Simulation summary

Task: estimate the DFT-PBEsol result for C15 Fe2Gd (space group Fd-3m).
Answer: lattice parameter a 7.117 Å
When it is measured, a = 7.4 Å (X-ray diffraction).

Q: What does revTPSS give for orthorhombic FeNdO3?
A: The enthalpy of formation is -2.42 eV atom⁻¹.
In experiments on FeNdO3 (Pnma), the formation enthalpy is -1362 kJ/mol, or -2.824 eV/atom (298.15 K).

Q: What does DFT-PBEsol give for ZrSi2 (space group Cmcm)?
A: The enthalpy of formation is -0.76 eV atom⁻¹.
Measurements on ZrSi2 (Cmcm) find a formation enthalpy of -159 kJ/mol (C49, 298 K).

Q: What does vdW-DF-cx give for alpha-Zr (space group P63/mmc)?
A: The longitudinal sound speed cl is 4.63 km/s, the shear-wave speed is 2.22 km/s and the Debye temperature θD is 262 K.
Experiment gives it a longitudinal speed of sound of 4.65 km/s (polycrystal, 293 K), a transverse speed of sound of 2.361 km/s (polycrystal, ultrasonic interferometry) and a Debye temperature of 291 K (calorimetric, low-temperature limit).

Q: What does DFT-PBEsol give for C15 Rh2La?
A: The net magnetization is 0.00 μB per atom.

Q: What does r2SCAN+D4 give for Cu3Ba2O4Cl2 (space group I4/mmm)?
A: The enthalpy of formation is -1.79 eV atom⁻¹.

Task: estimate the rVV10 result for Ni13Nd3B2 (space group P6/mmm) (remark: 4f moments left out).
Answer: net magnetization 0.07 μB per atom
When Ni13Nd3B2 (phase not stated) is measured, the saturation moment per atom is 0.381 μB (4.2 K, at 9 T).

Q: What does r2SCAN0 give for CuGd2BaO5 (space group Pnma)?
A: The lattice parameter a is 12.268 Å, the lattice constant b is 5.700 Å and the cell parameter along the c axis is 7.206 Å.
Experiment gives it a = 12.321, b = 5.724, c = 7.226 Å (diffraction, on the paper's own axes).

Q: What does PBE0 give for Zr3Al (space group Pm-3m)?
A: The lattice parameter a is 4.366 Å.
Experimentally, Zr3Al (Pm-3m) has a = 4.372 Å (Cu3Au type).

Q: What does DFT-r2SCAN give for cubic EuF2?
A: The average volume per atom is 16.3 A^3/atom.
In experiments on it, the volume is 16.23 Å³/atom (diffraction).

Q: What does HSE06+D3 give for TiS3 (space group P21/m)?
A: The computed Eg^dir is 1.10 eV.
In the lab, TiS3 (P21/m) shows an optical gap of 1.0 eV (rounded literature value).

Task: estimate the evGW0 result for Tl2S (space group R3) (geometry: r2SCAN-rVV10).
Answer: computed bandgap energy 1.61 eV
Experimentally, it has a band gap of 1.12 eV (anti-CdI2-type superstructure, optical absorption).

Task: estimate the optB86b-vdW result for LaRu4Sb12 (space group Im-3).
Answer: bulk elastic modulus 100 GPa
Measurements on it find a bulk modulus of 98 GPa (filled skutterudite).

Task: estimate the DFT-HSE06 result for rutile TiO2 (space group P42/mnm) (structure from r2SCAN relaxation).
Answer: computed bandgap energy 3.37 eV
When it is measured, the band gap is 3.0 eV (rutile, bulk).

Q: What does BEEF-vdW give for orthorhombic SnCaO3?
A: The aggregate shear modulus is 77.3 GPa, the aggregate Young's modulus is 195 GPa, the ν (polycrystalline) is 0.264, the elastic constant C11 is 257 GPa, the elastic constant C12 is 83.4 GPa and the elastic constant C13 is 95.5 GPa.
As measured, SnCaO3 (Pnma) has a shear modulus of 88 GPa (powder, ultrasonic interferometry).

Task: estimate the LAK result for GdScO3 (space group Pnma) (remark: in its own antiferromagnetic order).
Answer: net magnetization 0.00 μB per atom